Calculated properties

Crystal, Space group, System, observed, Method, Result
Zr5As2Te4, #12, -, -, r2SCAN+D4, cell volume per atom 24.9 A^3/atom
orthorhombic LuAlO3, -, (100) facet, -, r²SCAN, surface energy γ 1.76 J/m^2
ordered InAs0.25P0.75, #38, -, -, "derived from HSE06, and from the study of doping limits (r2SCAN+rVV10, against HSE06's band edges)", doping-limit window width 2.53 eV
Ca2AuN, #63, (001) facet, -, r²SCAN, E_vac − EF 3.10 eV
Na3Sr2SbO6, #70, (103) facet, -, r²SCAN, surface energy γ 0.64 J/m^2
K2SiTe5, #140, -, -, r²SCAN, electronic contribution to the dielectric constant from r2SCAN 15.86
AlSbI6, #11, -, -, r2SCAN+rVV10, computed band gap Eg 1.85 eV
ZrAuIn, #189, -, -, r2SCAN+rVV10, formation energy from the elements -0.52 eV/atom
Ca12PtV7O32, P1, -, -, HSE06, computed band gap Eg 2.06 eV
zinc-blende MgSe, F-43m, As on Mg's site, -, "r2SCAN+rVV10, against HSE06's band edges", donor ionization energy 1.47 eV; acceptor charge transition level referenced to the VBM 2.81 eV; distance of the deepest charge transition level from the closer band edge 1.47 eV
K2CdTe2, #72, -, -, HSE06, computed band gap Eg 2.74 eV
wurtzite-derived Mg2PN3, -, -, "band gap 5.0 eV (powder, diffuse reflectance)", HSE06, computed band gap Eg 5.06 eV
CdZn2S3, Cmc21, -, -, r²SCAN, shear modulus 28 GPa; modulus of elasticity 73 GPa
ScPt2Si, #63, (132) facet, -, r2SCAN+rVV10, surface energy γ 2.06 J/m^2
SrMg2As2, #164, -, -, HSE06, computed direct gap Eg^dir 2.38 eV
AgBC4N4, #215, -, -, r²SCAN, formation energy from the elements 0.30 eV/atom
Sr3Pd2Ga9, #71, -, -, r2SCAN+rVV10, cell volume per atom 19.8 A^3/atom
BeGeN2, #33, (010) facet, -, r²SCAN, semi-local DFT electron affinity (EA) 2.34 eV; ionisation potential from a semi-local functional 6.42 eV
Hf6Fe5Ir, Cmmm, -, -, r²SCAN, largest local moment 1.32 μB; magnetization 0.00 T; magnitude of the spin polarisation of the Fermi-level density of states 0.00 %; energy change from FM to the most stable non-FM ordering -34 meV per magnetic atom
NiSi3P4, #121, -, -, r²SCAN, density 3.20 g cm⁻³; formation energy ΔEcp relative to the most competing phases -14 meV atom⁻¹; cohesive energy 4.32 eV/atom
Sr2Pd2Sb, C2/c, (110) surface, -, r²SCAN, surface energy γ 0.78 J/m^2
HfS3, #11, -, -, r2SCAN+rVV10, total magnetic moment per atom 0.00 μB per atom
MnGe2Te4, #166, -, -, r2SCAN+rVV10, exfoliation energy (E_exf) 21.3 meV/Å^2; E_exf (no vdW term) 5.65 meV/Å^2
D019 LaAl3, -, "ion: Al, by: vacancy, directions: 1", -, a learned potential (on structures that it relaxed and DFT didn't), "activation energy for aluminum migration by the vacancy mechanism along the most favourable path, from a machine-learned interatomic potential 0.59 eV"